DFT results

Compound & Space group & Case & Functional & Average volume per atom [Å³ per atom] & observed \\
\hline
cubic cesium vanadium nitride CsVN2 & Fd-3m & - & PET-OMAD-S (machine-learned potential) & 17.7 & - \\
monoclinic cesium rubidium indium fluoride Cs2RbInF4 & P2/m & - & vdW-DF2 & 26.0 & - \\
tetragonal In3N2P & I-4m2 & - & vdW-DF-cx & 18.5 & - \\
B1 indium(III) phosphide & - & - & HSE & 20.6 & InP (F-43m): volume = 25.41 Å³/atom (diffraction) \\
hexagonal W-Pt compound WPt3 & P6_3/mmc & - & r2SCAN+rVV10 & 15.1 & - \\
cubic Nb-Mn-Co-Ga compound NbMnCoGa & F-43m & - & HSE & 12.7 & - \\
ZnSc3Ru2 & P4/mmm & - & WC & 16.6 & - \\
orthorhombic barium lanthanum silver sulfide BaLaAgS3 & Cmcm & under uniaxial strain of +3% in the [001] direction & GGA-PBEsol & 25.5 & - \\
L12 Ni3Ge & - & - & GGA-PBEsol & 10.9 & - \\
trigonal barium magnesium copper phosphide BaMgCu2P2 & P-3m1 & ε_biax = -0.5% in the (11-20) plane & r²SCAN & 18.6 & - \\
orthorhombic Li-Zn-Ga-Al compound LiZn2GaAl & F222 & - & MACE-MPA-0 (machine-learned potential) & 18.0 & - \\
rhombohedral Ni-Ag-Au-In compound Ni3AgAu2In6 & R-3 & ε_biax = +1.5% in the (0001) plane & HSE & 20.3 & - \\
orthorhombic ordered HfSe0.5S0.5 & Imma & - & PET-OMat-S (machine-learned potential) & 19.0 & - \\
orthorhombic ordered Al0.5Ga0.5P & Pmn2_1 & - & LAK & 20.9 & - \\
tetragonal Sr-Pd-Sn compound SrPdSn3 & I4mm & - & GGA-PBEsol & 25.7 & volume = 25.77 Å³/atom (diffraction) \\
hexagonal CeHI2 & P6_3/mmc & - & rVV10 & 29.1 & - \\